Sr4Co3O9 [Imm2]
functional: r2SCAN+U
remark: the magnetic order is undecided
net magnetization: 0.1 Bohr magnetons per atom

TiCrPb$_2$O$_6$ [I4mm]
functional: DFT (r2SCAN)
net magnetization: 0.0 Bohr magnetons per atom

L10 CoPt [P4/mmm]
functional: DFT (PBEsol)
net magnetization: 1.1 Bohr magnetons per atom
measured: net moment 1.2 μB/atom

Cs$_2$TeSe$_4$ [Cmcm]
functional: DFT (r2SCAN)
net magnetization: 0.0 Bohr magnetons per atom

Cr$_2$Fe$_3$O$_6$ [P$\bar{1}$]
functional: r2SCAN+U
net magnetization: 0.0 Bohr magnetons per atom

NiNa$_2$RbF$_6$ [P$\bar{1}$]
functional: r2SCAN+U
remark: the magnetic order is undecided
net magnetization: 0.1 Bohr magnetons per atom

Os$_3$MnGd$_2$ [P6$_3$/mmc]
functional: DFT (r2SCAN)
net magnetization: 1.8 Bohr magnetons per atom

CuLaSrH$_6$ [P3m1]
functional: r2SCANh
net magnetization: 0.0 Bohr magnetons per atom

KAu4 [Cmcm]
functional: DFT (r2SCAN)
net magnetization: 0.0 Bohr magnetons per atom

Ti3Hg2Cd3B4 [P-6m2]
functional: DFT (r2SCAN)
net magnetization: 0.0 Bohr magnetons per atom

BS [R-3m]
functional: DFT (PBE)
net magnetization: 0.0 Bohr magnetons per atom

Mo$_3$Mg$_2$O$_8$ [P3m1]
functional: DFT (r2SCAN)
net magnetization: 0.0 Bohr magnetons per atom

UTc2B6 [R-3m]
functional: DFT (r2SCAN)
remark: the magnetic order is undecided
net magnetization: 0.0 Bohr magnetons per atom

FeSO$_4$ [I4$_1$/amd]
functional: DFT (r2SCAN)
net magnetization: 0.0 Bohr magnetons per atom

CsRbPtC2 [P-3m1]
functional: r2SCAN+rVV10
net magnetization: 0.0 Bohr magnetons per atom

V$_2$O$_5$ [Fdd2]
functional: r2SCAN+U
net magnetization: 0.0 Bohr magnetons per atom

9R-NiCsF$_3$
functional: r2SCAN+U
net magnetization: 0.0 Bohr magnetons per atom
measured: NiCsF3 (phase not stated): saturation moment per atom 0.12 μB (4.2 K, not the form ordering near 2.7 K)

PtSeS [P3m1]
functional: r2SCAN+D4
net magnetization: 0.0 Bohr magnetons per atom

CuCaO$_2$Br [I4mm]
functional: r2SCANh
net magnetization: 0.0 Bohr magnetons per atom

Cs2ZnHfTe4 [I-42m]
functional: DFT (PBE)
net magnetization: 0.0 Bohr magnetons per atom

WPb$_2$SrO$_6$ [P2$_1$/c]
functional: DFT (PBE)
net magnetization: 0.0 Bohr magnetons per atom

BiPdAc [F$\bar{4}$3m]
functional: r2SCAN+rVV10
net magnetization: 0.0 Bohr magnetons per atom

BiTh$_2$Te [Fm$\bar{3}$m]
functional: DFT (r2SCAN)
net magnetization: 0.0 Bohr magnetons per atom

Be$_2$Ni$_4$KAs$_2$ [P4/mmm]
functional: DFT (r2SCAN)
net magnetization: 0.0 Bohr magnetons per atom

PtCoS$_2$Br$_2$ [P$\bar{3}$m1]
functional: r2SCAN+rVV10
remark: the magnetic order is undecided
net magnetization: 0.5 Bohr magnetons per atom

Cr2H3(NH2)3 [R3m]
functional: r2SCAN+rVV10
net magnetization: 0.0 Bohr magnetons per atom

AuMn$_2$K$_3$O$_4$ [P4/mmm]
functional: DFT (r2SCAN)
net magnetization: 0.0 Bohr magnetons per atom

Fe2LuP2 [No. 139]
functional: DFT (r2SCAN)
net magnetization: 0.0 Bohr magnetons per atom

ScBiSe$_3$ [Pnma]
functional: DFT (PBE)
net magnetization: 0.0 Bohr magnetons per atom

FeHg$_3$Se$_4$ [R3m]
functional: DFT (r2SCAN)
net magnetization: 0.0 Bohr magnetons per atom

ZrSeS2 [P21/m]
functional: r2SCAN+rVV10
net magnetization: 0.0 Bohr magnetons per atom

AgLuS$_2$ [R$\bar{3}$m]
functional: HSEsol
net magnetization: 0.0 Bohr magnetons per atom